Simulation summary

r2SCAN+rVV10 run on cubic BaSnO3 (Pm-3m) finished: bulk modulus K = 164 GPa [measured: bulk modulus 145.87 GPa (cubic, ceramic, 298 K, about 95% dense, derived from measured E and G)]
HSE06 run on GeNi4O8Ti (R3m) finished: HSE06 Young's modulus = 160 GPa, shear modulus calculated with the HSE06 hybrid functional = 59 GPa, HSE06 bulk modulus = 179 GPa, Z_ac = 37.88 MRayl
a photovoltaic cell's simulation (drift-diffusion, with HSE06's gap and AMSET on r2SCAN's bands) run on CuIP4Se4 (Cmce) finished: PCE under a 405 nm laser = 53.4 %, FF (laser, λ = 405 nm) = 88 %, short-circuit responsivity under a 405 nm laser = 324 mA/W, open-circuit voltage under 405 nm laser illumination = 1.87 V
r2SCAN+rVV10 run on AgBi5Nb4O18 (151) surface (Cm) finished: specific surface energy = 1.07 J m-2
r2SCAN run on delafossite AgInO2 (R-3m), (01-12) surface finished: ionisation energy = 5.49 eV
HSE06 run on cubic germanium monoselenide finished: theoretical bandgap = 0.15 eV [measured: GeSe (Pnma): band gap 1.13 eV (single crystal, room-temperature absorption)]
HSE06 fit to orders, Monte Carlo run on CuFe2GaTe4 (I-42m) (remark: classical, and 326 K with the quantum factor) finished: Néel point from a fit to magnetic orders with the HSE06 hybrid functional = 217 K
AFQMC on cohesion (with the RPA's size correction) run on BaCdFP (P4/nmm) finished: atomisation energy per atom calculated with AFQMC = 3.839 eV per atom, relative correlation contribution to the cohesive energy = 37 %
r2SCAN+rVV10 run on Na2Pb3S4 (C2/c) finished: theoretical bandgap = 1.62 eV
r2SCAN+D4 run on Sb8Te3 (R-3m) finished: crystal density = 6.44 g/cc, energy above the convex hull of competing phases = 6 meV/atom, electronic density of states at the Fermi level N(E_F) = 0.05 per eV per atom
rev-vdW-DF2 run on As2S2Te (C2/m) finished: theoretical lowest direct bandgap = 0.80 eV
r2SCAN run on Ca5Si3 (102) surface (I4/mcm) finished: WF = 2.97 eV
r2SCAN run on N3Ti4Zn (0001) surface (P63/mmc) finished: specific surface energy = 1.91 J m-2
r2SCAN run on Ca6Mg7H26 (C2/m) finished: crystal density = 1.72 g/cc, energy above the convex hull of competing phases = 26 meV/atom, cohesive energy = 2.61 eV per atom
r2SCAN+rVV10 run on ClLi3Se3Te (R3m) finished: crystal density = 3.46 g/cc, energy above the convex hull of competing phases = 47 meV/atom, cohesive energy = 3.14 eV per atom
r2SCAN run on S32Zr23 (P1) finished: magnetic moment = 0.00 μB per atom
HSE06 run on BaO7Sr2Ti2 (I4/mmm) finished: theoretical bandgap = 3.35 eV
AFQMC on the volume (with the RPA's size correction) run on TlSe-type thallium indium disulfide finished: bulk modulus K calculated with AFQMC = 35.4 GPa, AFQMC equilibrium volume = 25.20 Å³/atom, auxiliary-field quantum Monte Carlo correction to the volume = -3.6 % [measured: TlInS2 (P63/mmc): volume 23.43 Å³/atom (diffraction)]
derived from diffusion Monte Carlo on cohesion (with LDA's fixed nodes) and from the RPA on formation and cohesion (on r2SCAN's orbitals) run on Al2Mg3Se6 (R3) finished: RPA underestimation of the cohesive energy = 0.20 eV per atom
AFQMC on cohesion (with the RPA's size correction) run on Be2N2Sr (I4/mcm) finished: atomisation energy per atom calculated with AFQMC = 4.906 eV per atom, relative correlation contribution to the cohesive energy = 34 %
r2SCAN+U run on sodium cuprate(III) (Cmcm) finished: enthalpy of formation = -1.13 eV per atom
r2SCAN run on NaO4SrV (Cmcm) finished: bulk modulus K = 69 GPa
r2SCAN+rVV10 run on BeCuGaSe3 (13-3) surface (Cc) finished: specific surface energy = 0.60 J m-2
r2SCAN run on AlCr2S4 (Fd-3m) (remark: the magnetic order is undecided) finished: site magnetic moment (max.) = 3.08 Bohr magnetons, μ_0M = 0.63 T, abs(P(E_F)) = 85 %, ferromagnetic stabilization energy relative to the lowest competing magnetic order = 1 meV per magnetic atom